Computed values

At the r2SCAN with independent particles and r2SCAN's gap, at long wavelengths level, As1 Rh1 Sb1 in P2_1/c (gap: own, wavelength: 589, thickness: 500) shows an index of refraction n(λ → ∞) at the independent-particle level of 5.08 and a zero-frequency birefringence at the independent-particle level of 0.476. At the r2SCAN+rVV10 level, BaSrNH in P3m1 shows a mean refractive index change per unit pressure of 25.62 10⁻³ per GPa, a maximum stress-optic coefficient of 49.25 per TPa, a maximum acousto-optic figure of merit M2 for longitudinal waves of 45.64 10⁻¹⁵ s³/kg and a maximum Brillouin figure of merit n⁷p²/(ρv) of 1514 10⁻⁹ m² s/kg. At the r²SCAN level, OsRh in P-6m2 shows a net spin moment of 0.00 μ_B/atom. According to r²SCAN, TiVBe2Si2 in P-3m1 has a density of 4.01 g/cm3, a formation energy with respect to competing phases of 136 meV per atom, a cohesive energy Ec of 4.76 eV per atom and a DOS at EF of 0.42 per eV per atom. At the r²SCAN level, NbO2 in I41/amd shows a spectral width of the transparent region above the lowest plasmon frequency of 1.27 eV, a spectral width of the hyperbolic region of 1.17 eV, a chroma √(a*² + b*²) of 43, a CIE L* of 81, an a* (CIE 1976 L*a*b*) of -1 and a yellowness (b*) of 43. At the r²SCAN level, Al1 K1 Si1 Te4 in I222 shows a r2SCAN-calculated ε_inf of 5.81. According to r²SCAN, Ga1 Li1 in P4/mmm has a phonon-limited resistivity at 300 K along the most conductive direction (r2SCAN) of 8.70 μΩ cm, a ratio of the largest to the smallest principal resistivity calculated with r2SCAN of 1.39, an electrical resistivity due to phonon scattering at 77 K, calculated with Ziman's formula and the r2SCAN functional of 1.65 μΩ cm, a r2SCAN relative temperature coefficient of the electron-phonon resistivity, d(ln ρ)/dT, at 300 K of 0.36 % per K, a τ_Drude (300 K, r2SCAN) of 6.6 fs and a r2SCAN plasma frequency of 8.80 eV. According to PBEsol, Pd2As in Fm-3m has a volume of 16.5 A^3/atom. When Pd2As (Cmc21) is measured, the volume is 14.98 Å³/atom (diffraction). At the PBE with spin-orbit coupling level, In3AsSe3 in P3m1 shows an E_inv (PBE, < 0 if inverted) of -0.24 eV. At the rev-vdW-DF2 level, H3 Na1 S1 Se1 in Pmc2_1 shows a volume of 18.0 A^3/atom. At the r2SCAN+rVV10 level, In5Sn2 in R-3m shows a net spin moment of 0.00 μ_B/atom. At the r²SCAN level, Ga1 Mo1 Ti2 in Cmcm shows a heat of formation of -0.43 eV per atom. According to r2SCAN+rVV10, Ga1 H4 Li1 in Cmcm has a calculated electronic band gap of 4.90 eV. At the Boltzmann equation in PET-MAD, on a structure that the potential relaxed and DFT didn't level, Ca1 F4 Pd1 in I4/mcm (temperature: 300) shows an orientationally averaged κph at T = 300 K from the BTE with MLIP force constants of 5.55 W/(m·K), a MLIP-BTE lattice thermal conductivity κL in the best-conducting direction at 300 K of 6.20 W/(m·K), a smallest eigenvalue of κ_lat (ML potential, phonon BTE, T = 300 K) of 5.23 W/(m·K), an anisotropy factor κ_lat(max)/κ_lat(min) at T = 300 K from the BTE with MLIP force constants of 1.19, a Tr(κL)/3 of the isotope-pure crystal at 300 K from the phonon Boltzmann equation with an ML interatomic potential of 5.59 W/(m·K) and an average phonon linewidth-to-frequency ratio at 300 K from the Boltzmann transport equation with a machine-learned interatomic potential of 2.5 %. At the HSE06 level, Al1 Ge1 P1 in Imm2 (remark: without LO-TO splitting) shows an ω_max(Γ) of 436 cm-1. At the PBEsol level, B1 Pt1 in P6_3/mmc shows a volume of 10.8 A^3/atom. In experiments on it, the volume is 9.91 Å³/atom (diffraction).